Calculations on ZrAlB<sub>4</sub> in Pmma, no. 51 (m/n superlattice, m = 2, n = 2) with PBEsol yield an electron-phonon coupling parameter of 0.302 and a mean free path l<sub>e</sub> of conduction electrons at 300 K of 15.19 nm.
With PBEsol, we obtain for CdIn<sub>4</sub>P<sub>4</sub>Se in R3m, no. 160 (+1.2% shear deformation between [1-100] and [11-20]) (remark: without LO-TO splitting) a highest Γ-point phonon frequency of 323 cm⁻¹.
Calculations on VNi<sub>2</sub>Si<sub>2</sub> in I4/mmm, no. 139 with PET-OMat-S (machine-learned potential) yield a mean atomic volume of 12.4 Å³/atom.
With PBEsol, we obtain for CuAu-ordered GaAlN<sub>2</sub> in P-4m2, no. 115 (P = 6 GPa) (remark: without LO-TO splitting) a highest Γ-point phonon frequency of 711 cm⁻¹.
With PBEsol, we obtain for LiZrPdIn in F-43m, no. 216 an enthalpy of formation of -0.62 eV per atom.
With PET-OMAD-S+D3(BJ) (machine-learned potential), we obtain for LiMgBi in P6<sub>3</sub>mc, no. 186 a G<sub>H</sub> of 9.88 GPa, a Hill-averaged Young's modulus of 27.13 GPa, an elastic stiffness coefficient c<sub>11</sub> of 57.21 GPa, an elastic stiffness coefficient c<sub>12</sub> of 45.43 GPa, an elastic stiffness coefficient c<sub>13</sub> of 21.66 GPa and an elastic stiffness coefficient c<sub>33</sub> of 42.46 GPa.
With HISS, we obtain for Tc<sub>2</sub>As<sub>3</sub>P<sub>5</sub> in P1, no. 1 an effective mass of electrons of 0.48 m_0.
Calculations on K<sub>2</sub>MgGeSe<sub>3</sub>S in Cm, no. 8 with vdW-DF2 yield an enthalpy of mixing ΔH<sub>mix</sub> from the I-42m end members K<sub>2</sub>MgGeSe<sub>4</sub> and K<sub>2</sub>MgGeS<sub>4</sub> of 4.677 meV atom⁻¹.
Calculations on CsYIn<sub>2</sub>I<sub>6</sub> in R3, no. 146 with r2SCAN+SOC (remark: doubtful) yield an effective mass of electrons of 2.78 m_0.
With r2SCAN+rVV10, we obtain for Ga<sub>3</sub>AlP<sub>2</sub>Sb<sub>2</sub> in Cmm2, no. 35 a mean atomic volume of 24.2 Å³/atom.
Calculations on Ag<sub>2</sub>SiSe<sub>3</sub> in P2<sub>1</sub>/c, no. 14 (-1.2% uniaxial deformation along [010]) with PET-OMat-S (machine-learned potential) yield a mean atomic volume of 25.1 Å³/atom.
Calculations on zinc blende SrO with LDA yield a calculated direct band gap of 3.126 eV. When SrO (NaCl structure, Fm-3m) is measured, the smallest direct gap is 5.79 eV (2 K, at X).
Calculations on Sr<sub>2</sub>LaNbO<sub>6</sub> in C2/m, no. 12 with PBEsol yield a transverse elastic wave velocity in the polycrystal of 2.871 km s⁻¹ and a Debye temperature derived from elastic moduli of 390.2 K.
With PBEsol, we obtain for Mo<sub>3</sub>Ru<sub>5</sub> in P-6m2, no. 187 a bulk modulus of 312 GPa.
Calculations on CsNaZn2Sb2 in P-3m1 with PBEsol yield a Debye temperature derived from elastic moduli of 208.9 K.
Calculations on Gd<sub>3</sub>ScO in Pm-3m, no. 221 ((001) biaxial strain, ε<sub>∥</sub> = +2.4%, ε<sub>⊥</sub> = 0) with MACE-MPA-0 (machine-learned potential) (remark: not the ground state; without LO-TO splitting) yield a highest Γ-point phonon frequency of 307 cm⁻¹.
Calculations on Hf<sub>2</sub>ZrS<sub>2</sub>Se<sub>2</sub>Te<sub>2</sub> in C2/m, no. 12 with r2SCAN+D3(BJ)-ATM yield a DOS within ~0.4 eV of E<sub>F</sub> of 0.138 states/eV per atom and an enthalpy of mixing ΔH<sub>mix</sub> from the C2/m end members Hf<sub>3</sub>S<sub>2</sub>Se<sub>2</sub>Te<sub>2</sub> and Zr<sub>3</sub>S<sub>2</sub>Se<sub>2</sub>Te<sub>2</sub> of -7.340 meV atom⁻¹.
With PET-MAD-S 1.6 (machine-learned potential), we obtain for Pd<sub>3</sub>Au<sub>3</sub>Cu<sub>3</sub>In<sub>2</sub>Sn in P-1, no. 2 a transverse elastic wave velocity in the polycrystal of 1.667 km s⁻¹ and a Debye temperature derived from elastic moduli of 221.4 K.
With r²SCAN, we obtain for CuBiSe2 in R3m a lowest zone-center optical phonon frequency (negative if imaginary) of 40.15 cm⁻¹.
With SevenNet-0 (machine-learned potential), we obtain for Cd<sub>3</sub>PbSe<sub>4</sub> in R3m, no. 160 a mean atomic volume of 32.1 Å³/atom.
Calculations on BaMgCd in P-6m2, no. 187 with PBEsol yield a bulk modulus of 21 GPa.
Calculations on wurtzite InAs in P63mc with PBEsol yield a lowest zone-center optical phonon frequency (negative if imaginary) of 36.90 cm⁻¹, an isotropic average of the lattice thermal conductivity tensor at 300 K of 20.68 W/mK, a κ<sub>L</sub> (⊥ c, 300 K) of 19.81 W/mK, a κ<sub>L</sub> along the c axis at 300 K of 22.41 W/mK and an isotropic average of the lattice thermal conductivity tensor at 300 K in the absence of isotopic disorder of 20.71 W/mK. Measurements on InAs (P63mc) find a thermal conductivity of 14 W/(m K) (nanostructure, 70 nm, along c, 295 K, 3-omega on suspended single nanowires).
With vdW-DF3-opt1, we obtain for GaAlBi<sub>2</sub> in I-42d, no. 122 an enthalpy of formation of 0.05 eV per atom.
With r2SCAN+D3(BJ)-ATM, we obtain for RhAsTe in P2<sub>1</sub>3, no. 198 a mean atomic volume of 19.7 Å³/atom.
Calculations on YV<sub>2</sub>Al<sub>4</sub> in I4/mmm, no. 139 with mBEEF yield a mean atomic volume of 16.7 Å³/atom.
With r²SCAN, we obtain for TiNbV<sub>4</sub> in F-43m, no. 216 a density ρ of 6.411 g/cc, a mean NN distance of 2.650 Å, an a-axis length of 7.094 Å and an average Ti-site bond length (16 nearest neighbors) of 2.973 Å.
Calculations on NiPdAg<sub>2</sub>O<sub>4</sub> in P2/m, no. 10 with HSE06 yield a bulk modulus of 134 GPa.
With HSEsol+SOC, we obtain for Zr4S3SeTe4 in P3m1 a calculated E<sub>g</sub> of 0.00 eV.
Calculations on Hf<sub>2</sub>Cl<sub>4</sub>IBr<sub>3</sub> in P1, no. 1 with GAM yield an effective mass of electrons of 2.42 m_0.
With r²SCAN, we obtain for HfSnO4 in Cmmm a bulk modulus of 221 GPa.
Calculations on In<sub>4</sub>Al<sub>3</sub>N<sub>6</sub>As in R3m, no. 160 with PBEsol yield a mean atomic volume of 14.8 Å³/atom.
With MACE-MPA-0+D3(BJ) (machine-learned potential), we obtain for Sc<sub>4</sub>O<sub>4</sub>IBr<sub>3</sub> in Cm, no. 8 a largest normal-mode wavenumber at the simulation cell's Brillouin-zone center of 572.5 cm⁻¹.